compound & symmetry & system & functional & remark & result & expt. \\
\hline
K$_3$Au$_3$H$_4$F$_2$ & Cm, monoclinic & - & DFT-PBEsol & - & formation energy per atom -0.8 eV per atom & - \\
In$_3$Ga$_2$P$_4$Sb & R3m, rhombohedral & - & r2SCAN+D3(BJ)-ATM & - & average volume per atom 25 Å³ per atom & - \\
KCdP & P63/mmc & - & GAM & - & θ$_D$ from elastic constants 246.9 K & - \\
W$_3$VSi$_2$C$_6$ & P3m1, trigonal & - & PET-MAD-S 1.6 (machine-learned potential) & without LO-TO splitting & highest optical phonon frequency at Γ 798 cm⁻¹ & - \\
AlGa2NAs2 & Imm2 & +2.25% uniaxial strain along [100], other dimensions held & SevenNet-l3i5 (machine-learned potential) & - & min. optical phonon freq. at Γ (imag. as negative) 69.89 cm⁻¹ & - \\
ScIr2Ga2 & I4/mmm & - & MACE-MPA-0 (machine-learned potential) & - & average volume per atom 17 Å³ per atom & - \\
delafossite copper indium oxide & - & +2.4% [0001]/[1$\bar{1}$00] shear strain & SevenNet-0 (machine-learned potential) & - & min. optical phonon freq. at Γ (imag. as negative) 109.4 cm⁻¹ & - \\
BaSr$_3$SbBr$_5$ & Imm2, orthorhombic & (010) in-plane biaxial strain of -2.4%, no out-of-plane cell relaxation & r2SCAN+D4 & - & calculated direct band gap 1.584 eV & - \\
gamma′-Ni3Al & Pm-3m & - & optB86b-vdW & - & D(E) averaged from about 0.2 eV below to about 0.2 eV above E$_F$ 0.903 states/eV per atom; average electron speed at the Fermi level 2.394 10⁵ m/s; spin polarization around the Fermi energy -40.78 %; largest atomic spin magnetic moment 0.253 μB & ordered moment = 0.075 μB (cubic Cu3Au type (L1_2), for Ni, magnetisation) \\
Cu$_2$SiO$_4$ & I$\bar{4}$2d, tetragonal & (001) plane strained biaxially by +0.8% & WC & - & calculated E$_{gap}$ 0.0 eV & - \\
In$_4$BP$_2$As$_3$ & R3m, rhombohedral & - & DFT-PBEsol & without LO-TO splitting & highest optical phonon frequency at Γ 608 cm⁻¹ & - \\
Sc$_2$Zr$_2$Ag & I4/mmm, tetragonal & - & SevenNet-0 (machine-learned potential) & - & formation energy per atom -0.1 eV per atom & - \\
BaZnIn$_3$ & I4mm, tetragonal & - & PET-OMat-S (machine-learned potential) & without LO-TO splitting & highest optical phonon frequency at Γ 152 cm⁻¹ & - \\
AlIn$_3$PAsSb$_2$ & Cm, monoclinic & - & DFT-HSE06 & - & energy relative to the composition-weighted average of In$_4$PAsSb$_2$ and Al$_4$PAsSb$_2$ in their Cm forms 28.22 meV/atom & - \\
Ta$_2$GeSi$_3$ & P4mm, tetragonal & - & DFT-PBEsol & - & θ$_D$ from elastic constants 526.2 K & - \\
cesium silver bismuth chloride double perovskite & - & (001) plane strained biaxially by -0.8% & r2SCAN+D3(BJ)-ATM & - & strain energy per atom 0.710 meV/atom; direction-averaged in-plane stress σ$_{ip}$ (positive for tension) -0.468 GPa & - \\